Simulation summary

Formula	Symmetry	System	Functional	Remark	Result	experiment
HfSeTe	Cm	Sb substituting for Te (site 4 of 5), 1 in 10	r2SCAN+D3(BJ)	-	lattice parameter a 33.31 Å; lattice parameter b 3.837 Å; c-axis lattice parameter 6.576 Å; ⟨d$_{NN}$⟩ (dopant site, 3-fold coordination) 2.903 Å; change in cell volume per atom -0.944 %	-
B1 cadmium(II) oxide	-	fluorine replacing oxygen (F$_{O}$), substituted fraction x = 1/16	r2SCAN	-	lattice parameter a 4.745 Å; ⟨d$_{NN}$⟩ (dopant site, 6-fold coordination) 2.450 Å; change in cell volume per atom 1.325 %	-
Al$_2$PAs	P2$_1$/m, monoclinic	-	HSE06	-	lattice parameter a 6.830 Å; lattice parameter b 3.940 Å; c-axis lattice parameter 7.045 Å; volumetric mass density 2.959 g/cm³; ⟨d$_{NN}$⟩ 2.364 Å; average distance from Al to its 4 nearest neighbors 2.477 Å	-
MoCoNi$_2$Si$_5$	I$\bar{4}$m2, tetragonal	-	r2SCAN	-	lattice parameter a 3.763 Å; c-axis lattice parameter 16.91 Å; volumetric mass density 5.726 g/cm³; ⟨d$_{NN}$⟩ 2.310 Å; shortest interatomic distance d$_{min}$ 2.261 Å	-
SrMg$_4$	I4/m, tetragonal	-	PBEsol	-	lattice parameter a 7.185 Å; c-axis lattice parameter 5.305 Å; volumetric mass density 2.241 g/cm³; ⟨d$_{NN}$⟩ 3.008 Å; shortest interatomic distance d$_{min}$ 2.899 Å	-
InGa$_7$TeSe$_7$	P1, triclinic	-	rev-vdW-DF2	-	lattice parameter a 3.866 Å; lattice parameter b 6.684 Å; c-axis lattice parameter 16.81 Å	-
Fe$_4$Co$_4$PtNi	P4mm, tetragonal	manganese replacing iron (Mn$_{Fe}$) (site 1 of 4), substituted fraction x = 1/16	r2SCAN	-	lattice parameter a 2.847 Å; c-axis lattice parameter 14.52 Å; ⟨d$_{NN}$⟩ (dopant site, 8-fold coordination) 2.484 Å; change in cell volume per atom 0.236 %	-
NbSn3S7Se	P3m1	-	r2SCAN+D3(BJ)	-	lattice parameter a 3.606 Å; c-axis lattice parameter 24.04 Å	-
chalcopyrite cadmium germanium phosphide	I$\bar{4}$2d, tetragonal	silver replacing germanium (Ag$_{Ge}$), substituted fraction x = 1/8	r2SCAN	-	lattice parameter a 5.739 Å; c-axis lattice parameter 10.98 Å; ⟨d$_{NN}$⟩ (dopant site, 4-fold coordination) 2.433 Å; change in cell volume per atom 0.690 %	-
Ga$_{16}$TaTe$_{15}$	P3m1, trigonal	-	r2SCAN+D3(BJ)	-	lattice parameter a 8.107 Å; c-axis lattice parameter 16.05 Å	-
NiV$_2$O$_6$ (nickel metavanadate)	Amm2, orthorhombic	-	PBEsol	-	lattice parameter a 5.140 Å; lattice parameter b 5.334 Å; c-axis lattice parameter 9.186 Å	-
HgTe	F-43m	Bi substituting for Te, 1 in 16	r2SCAN	-	lattice parameter a 6.579 Å; ⟨d$_{NN}$⟩ (dopant site, 4-fold coordination) 2.813 Å; change in cell volume per atom 0.287 %	-
Ba2IrO4	I4/mmm	F substituting for O (next to 1 Ir), 1 in 20	r2SCAN	-	lattice parameter a 4.024 Å; c-axis lattice parameter 13.38 Å; average distance from the dopant atom to the nearest neighboring atom 2.269 Å; change in cell volume per atom 0.848 %	-
MoAl4	Cm	Pt substituting for Al (site 4 of 7), 1 in 24	r2SCAN	-	lattice parameter a 5.224 Å; lattice parameter b 17.71 Å; c-axis lattice parameter 5.165 Å; ⟨d$_{NN}$⟩ (dopant site, 10-fold coordination) 2.715 Å; change in cell volume per atom -0.617 %	-
mcbirneyite (copper(II) orthovanadate)	-	-	PBEsol	-	lattice parameter a 5.102 Å; lattice parameter b 5.307 Å; c-axis lattice parameter 6.546 Å	a = 5.18 Å (X-ray diffraction, on the paper's own axes)
YGaN$_2$	P3m1, trigonal	titanium replacing yttrium (Ti$_{Y}$), substituted fraction x = 1/9	r2SCAN	-	lattice parameter a 3.542 Å; c-axis lattice parameter 5.350 Å; ⟨d$_{NN}$⟩ (dopant site, 4-fold coordination) 1.934 Å; change in cell volume per atom -2.117 %	-
Zr$_3$TiN$_4$	C2/m, monoclinic	oxygen replacing nitrogen (O$_{N}$) (next to 2 Ti and 4 Zr), 12.5% O doping	r2SCAN	-	lattice parameter a 10.58 Å; lattice parameter b 3.200 Å; c-axis lattice parameter 5.524 Å; ⟨d$_{NN}$⟩ (dopant site, 6-fold coordination) 2.344 Å; change in cell volume per atom 0.327 %	-
Bi$_4$Fe$_8$SO$_{17}$	Pm, monoclinic	-	r2SCAN	not the ground state	lattice parameter a 8.201 Å; lattice parameter b 6.149 Å; c-axis lattice parameter 8.381 Å	-
niobium gallium carbide MAX phase	P6$_3$/mmc, hexagonal	sulfur replacing carbon (S$_{C}$), substituted fraction x = 1/8	r2SCAN	-	lattice parameter a 3.189 Å; c-axis lattice parameter 13.45 Å; ⟨d$_{NN}$⟩ (dopant site, 6-fold coordination) 2.327 Å; change in cell volume per atom 2.429 %	-
Co$_2$Pt$_2$Ni$_3$	R3m, rhombohedral	silver replacing nickel (Ag$_{Ni}$) (site 2 of 3), 8.33% Ag doping	r2SCAN	-	lattice parameter a 2.628 Å; c-axis lattice parameter 43.94 Å; ⟨d$_{NN}$⟩ (dopant site, 12-fold coordination) 2.649 Å; change in cell volume per atom 1.724 %	-
Zr$_2$AgAl$_2$	P4/mbm, tetragonal	-	r2SCAN	-	lattice parameter a 6.658 Å; c-axis lattice parameter 4.308 Å	-
Th2Al2C3	Pnnm	Ba substituting for Th, 1 in 8	r2SCAN	-	lattice parameter a 5.459 Å; lattice parameter b 11.74 Å; c-axis lattice parameter 3.534 Å; ⟨d$_{NN}$⟩ (dopant site, 6-fold coordination) 2.866 Å; change in cell volume per atom 2.365 %	-
Ni6SiS2	I4mm	Al substituting for Si, 1 in 4	r2SCAN	-	lattice parameter a 3.486 Å; c-axis lattice parameter 17.76 Å; ⟨d$_{NN}$⟩ (dopant site, 12-fold coordination) 2.491 Å; change in cell volume per atom 0.476 %	-
La5CuBi3	P63/mcm	-	PBEsol	-	lattice parameter a 9.693 Å; c-axis lattice parameter 6.621 Å	-